{"compound": "TiTa2S4", "space_group": "C2/m", "method": "DFT-r2SCAN", "volume [Å³ per atom]": 17.5}
{"compound": "cubic UCu5", "space_group": "F-43m", "method": "DFT-r2SCAN", "volume [Å³ per atom]": 14.4}
{"compound": "trigonal Cs3Ag2PbBr9", "space_group": "P-3m1", "method": "r2SCAN+rVV10", "volume [Å³ per atom]": 33.5}
{"compound": "orthorhombic Ca3Cu6As5", "space_group": "Pmmn", "method": "DFT-r2SCAN", "volume [Å³ per atom]": 17.5}
{"compound": "rhombohedral Mg6Zn7", "space_group": "R-3m", "method": "DFT-r2SCAN", "volume [Å³ per atom]": 17.2}
{"compound": "orthorhombic La12Ni5Ga", "space_group": "Immm", "method": "DFT-r2SCAN", "volume [Å³ per atom]": 28.4}
{"compound": "hexagonal Cu5In", "space_group": "P-62m", "method": "DFT-r2SCAN", "volume [Å³ per atom]": 13.0}
{"compound": "orthorhombic Rh8InSb2", "space_group": "Immm", "method": "DFT-r2SCAN", "volume [Å³ per atom]": 16.0}
{"compound": "orthorhombic La2Sn3Bi3", "space_group": "Pmmm", "method": "r2SCAN+rVV10", "volume [Å³ per atom]": 29.1}
{"compound": "orthorhombic CsInBr4", "space_group": "Pnma", "method": "r2SCAN+rVV10", "volume [Å³ per atom]": 39.4}
{"compound": "hexagonal ThPtGa", "space_group": "P-62m", "method": "DFT-r2SCAN", "volume [Å³ per atom]": 21.2}
{"compound": "cubic Fr2TaBr6", "space_group": "Fm-3m", "method": "r2SCAN+rVV10", "volume [Å³ per atom]": 35.0}
{"compound": "monoclinic Sn6SeS5", "space_group": "C2/m", "method": "r2SCAN+rVV10", "volume [Å³ per atom]": 24.5}
{"compound": "C12H9ClN2O4S", "space_group": "Cc", "method": "r2SCAN+rVV10", "volume [Å³ per atom]": 10.6}
{"compound": "triclinic C10H14N2O4", "space_group": "P-1", "method": "r2SCAN+rVV10", "volume [Å³ per atom]": 8.0}
{"compound": "triclinic KCu2VBr8", "space_group": "P-1", "method": "r2SCAN+rVV10", "volume [Å³ per atom]": 28.1}
{"compound": "hexagonal GaTi4N2S", "space_group": "P-6m2", "method": "DFT-r2SCAN", "volume [Å³ per atom]": 12.5}
{"compound": "C33H24N4", "space_group": "P1", "method": "r2SCAN+rVV10", "volume [Å³ per atom]": 9.3}
{"compound": "tetragonal Y2IrPt3Ge4", "space_group": "P-4m2", "method": "DFT-r2SCAN", "volume [Å³ per atom]": 18.1}
{"compound": "monoclinic Tl3Ca2PaSe6", "space_group": "C2/m", "method": "r2SCAN+rVV10", "volume [Å³ per atom]": 29.1}
{"compound": "cubic SrAmHfTiO6", "space_group": "F-43m", "method": "r2SCAN+U", "volume [Å³ per atom]": 12.9}
{"compound": "tetragonal C12H12Ag2CoN8", "space_group": "P-421c", "method": "r2SCAN+rVV10", "volume [Å³ per atom]": 10.8}
{"compound": "tetragonal Cs4Ca3F10", "space_group": "I4/mmm", "method": "DFT-r2SCAN", "volume [Å³ per atom]": 19.7}
{"compound": "Hf3Zr3Pt4", "space_group": "Pm", "method": "DFT-r2SCAN", "volume [Å³ per atom]": 20.0}
{"compound": "hexagonal MgNi2Sn", "space_group": "P63/mmc", "method": "DFT-r2SCAN", "volume [Å³ per atom]": 15.3, "observed": "MgNi2Sn (Fm-3m): volume = 14.17 Å³/atom (diffraction)"}
{"compound": "Ca3DyAs3", "space_group": "Cc", "method": "r2SCAN+rVV10", "volume [Å³ per atom]": 24.6}
{"compound": "hexagonal SrPtSb", "space_group": "P-6m2", "method": "r2SCAN+rVV10", "volume [Å³ per atom]": 26.6}
{"compound": "orthorhombic YCo3Ga2", "space_group": "Cmmm", "method": "DFT-r2SCAN", "volume [Å³ per atom]": 15.0, "observed": "YCo3Ga2 (P6/mmm): volume = 15.18 Å³/atom (diffraction)"}
{"compound": "orthorhombic calcium bismuth titanate", "method": "DFT-r2SCAN", "volume [Å³ per atom]": 12.6}
{"compound": "tetragonal Ba2AuAl4Ge3", "space_group": "P-4m2", "method": "DFT-r2SCAN", "volume [Å³ per atom]": 22.8}
{"compound": "tetragonal CrMn2AlC", "space_group": "P4/mmm", "method": "DFT-r2SCAN", "volume [Å³ per atom]": 12.1}
{"compound": "monoclinic NaAcSn2Br8", "space_group": "P2/m", "method": "r2SCAN+rVV10", "volume [Å³ per atom]": 35.2}